Simulation summary

r2SCAN meta-GGA gives Ni7Ag [Fm-3m] (on the lattice of Pd7Ag) (remark: without LO-TO splitting) a maximum zone-center phonon frequency (no LO-TO splitting) of 152 cm⁻¹.
HSE06 hybrid DFT gives Y2Pd2CdHgGe4 [C222] a density of states N(E) averaged over approximately E_F ± 0.4 eV of 0.197 states/eV per atom and a highest zone-center phonon frequency of the computed cell of 285.8 cm⁻¹.
DFT-LDA predicts that CsPSO2 [Immm, orthorhombic] has a hole eff. mass (directional harmonic avg.) of 1.739 m_0 and a highest zone-center phonon frequency of the computed cell of 1226 cm⁻¹.
DFT (PBEsol) gives Hg6S2Te3Se [Cm] (remark: doubtful) an average nearest-neighbour interatomic distance of 2.642 Å, a lattice parameter along the a axis of 22.93 Å and a unit cell dimension c of 7.621 Å.
HSE06 hybrid DFT gives SrGa2O4 [Pnma, orthorhombic] a V/N of 11.0 Å3/atom. When SrGa2O4 (P21/c) is measured, the volume is 14.42 Å³/atom (diffraction).
rev-vdW-DF2 gives SiC [Cmmm] (-0.8% biaxial strain in the (001) plane) a V/N of 14.4 Å3/atom. Experiment gives unstrained SiC (R3m) a volume of 10.36 Å³/atom (diffraction).
HSE06 hybrid DFT gives Ta3Sb2 [R-3m, rhombohedral] a calculated band gap of 0.00 eV.
r2SCAN+rVV10 gives Ga2Se3 [Pnma, orthorhombic] a calculated band gap of 1.54 eV. In the lab, Ga2Se3 (phase not stated) shows a band gap of 2.0 eV.
SOGGA11 predicts that K2TeBr4I2 [I4/m, tetragonal] (on the lattice of Rb2TeBr4I2) (remark: without LO-TO splitting) has a maximum zone-center phonon frequency (no LO-TO splitting) of 184 cm⁻¹.
DFT-LDA predicts that RuAuZn2 [P4/mmm, tetragonal] (remark: without LO-TO splitting) has a maximum zone-center phonon frequency (no LO-TO splitting) of 247 cm⁻¹.
PET-OMat-S (machine-learned potential) predicts that MgAuZn2 [I-4m2, tetragonal] has a V/N of 16.5 Å3/atom.
MACE-MPA-0 (machine-learned potential) predicts that ScPt2Si2 [C2/m] (remark: without LO-TO splitting) has a maximum zone-center phonon frequency (no LO-TO splitting) of 428 cm⁻¹.
rVV10 predicts that 1T-PdSe2 [P-3m1] has a V/N of 21.0 Å3/atom. When PdSe2 (Pbca) is measured, the volume is 21.20 Å³/atom (diffraction).
DFT (PBEsol) predicts that Hf6CO2 [P-31m, trigonal] has a V/N of 15.2 Å3/atom.
PET-MAD-S 1.6 (machine-learned potential) predicts that SrHfIr2Al [I-4m2, tetragonal] has a V/N of 20.9 Å3/atom.
AM05 predicts that FeRh2In [P4/mmm] (-4.5% uniaxial strain along [100]) has a density of states N(E) averaged over approximately E_F ± 0.2 eV of 0.776 states/eV per atom, a ⟨v_F⟩ of 2.637 10⁵ m/s, a spin polarisation in the vicinity of the Fermi level of -60.89 % and a largest atomic spin magnetic moment of 3.160 μ_B.
DFT (PBEsol) predicts that NiB4 [R-3m] (-1% biaxial strain in the (0001) plane) has a V/N of 7.1 Å3/atom.
r2SCAN meta-GGA predicts that In4Al4P3As5 [Cm, monoclinic] has a hole eff. mass (directional harmonic avg.) of 0.232 m_0.
HISS gives CaZr2Co2 [I4/mmm, tetragonal] a calculated band gap of 0.00 eV.
TM gives Zr4SiGe [I422, tetragonal] a density of states N(E) averaged over approximately E_F ± 0.4 eV of 0.560 states/eV per atom and a mixing enthalpy with respect to I4/mcm Zr2Si and I4/mcm Zr2Ge of 2.654 meV/atom.
optB88-vdW predicts that Ra2LaAsO6 [Fm-3m, cubic] has a formation energy per atom of -2.78 eV per atom.
PET-MAD-S 1.6 (machine-learned potential) gives Pb4CdS5 [R-3m] a modulus of rigidity (Hill average) of 22.83 GPa, a Young's modulus (Voigt–Reuss–Hill average) of 60.75 GPa, a c11 of 83.37 GPa, a c12 of 47.34 GPa, a c13 of 47.37 GPa and a c33 of 87.56 GPa.
HSE06 hybrid DFT predicts that ZrAlC2 [P4/mmm] has a formation energy per atom of 0.02 eV per atom.
HSE06 hybrid DFT gives BaInPdCd [R3m, rhombohedral] a formation energy per atom of -0.57 eV per atom.
r2SCAN meta-GGA gives PtNi [R-3m] (+0.5% biaxial strain in the (11-20) plane) a unit cell dimension c of 12.78 Å, a density ρ of 15.65 g/cc, an average nearest-neighbour interatomic distance of 2.638 Å, a minimum distance from Ni to its nearest neighbors of 2.638 Å, a first-shell Ni bond distance (max.) of 2.707 Å and a lattice strain perpendicular to the (11-20) planes of -0.364 %.
PBEsol0 gives BaMg2SbBi [P3m1, trigonal] (on the lattice of SrMg2SbBi) a calculated lowest direct band-gap energy E_dir of 2.316 eV.
rev-vdW-DF2 gives Zr2B [R3m, rhombohedral] (remark: doubtful: it includes the strain energy of another functional's geometry) a formation energy per atom of -0.47 eV per atom.
HSE12s gives InAl3PSb3 [R3m, rhombohedral] a calculated band gap of 0.98 eV.
vdW-DF-cx predicts that MgIn2P2 [R-3m, rhombohedral] has a density of states N(E) averaged over approximately E_F ± 0.2 eV of 0.077 states/eV per atom.
HSE12s gives LaAgMgGa4 [P4/mmm, tetragonal] a V/N of 21.6 Å3/atom.
PET-OMat-S (machine-learned potential) gives CsBC [P-6m2, hexagonal] a lowest Γ-point phonon frequency excluding acoustic modes (imaginary reported as negative) of -45.56 cm⁻¹.
PET-OMAD-S (machine-learned potential) gives Ba3La [Pmm2] a V/N of 47.9 Å3/atom.